Calculated properties

compound & symmetry & functional & bulk modulus [GPa] & expt. \\
\hline
V2Si4O11 & P-1 & r2SCAN+U & 93 & - \\
Ni$_{20}$Zn$_3$B$_6$ & Fm-3m, No. 225 & DFT-r2SCAN & 233 & - \\
Ca$_2$Fe$_2$N$_3$ & C2/m, No. 12 & DFT-r2SCAN & 114 & - \\
ordered Sr$_{0.5}$Ca$_{0.5}$Si$_2$ & I-4m2, No. 119 & DFT-r2SCAN & 62 & - \\
BaMg2S3 & Immm & DFT-r2SCAN & 58 & - \\
Ca$_2$BiO$_4$ & Pbam, No. 55 & r2SCAN+rVV10 & 115 & - \\
AuGe & P6$_3$/mmc, No. 194 & DFT-r2SCAN & 100 & - \\
Tm$_4$Bi$_3$Te & Cmmm, No. 65 & r2SCAN+rVV10 & 66 & - \\
TiAlGe & Cmcm, No. 63 & DFT-r2SCAN & 118 & - \\
AuCu3-type ThSn$_3$ & Pm-3m, No. 221 & r2SCAN+rVV10 & 78 & - \\
LaTiN2 & Pmmn & DFT-r2SCAN & 170 & - \\
high-temperature monoclinic BiPO$_4$ & - & r2SCAN+rVV10 & 73 & BiPO4 (monazite-type monoclinic (phase II), P21/c): bulk modulus 101 GPa (300 K, high-pressure powder XRD) \\
Y$_2$S & P4/nmm, No. 129 & DFT-r2SCAN & 69 & - \\
Ca$_6$N$_3$IBr$_2$ & P-3m1, No. 164 & DFT-r2SCAN & 59 & - \\
Cs$_3$Ag$_3$P$_2$ & R-3m, No. 166 & r2SCAN+rVV10 & 26 & - \\
Y$_2$SeO$_6$ & P2$_1$2$_1$2$_1$, No. 19 & DFT-r2SCAN & 148 & - \\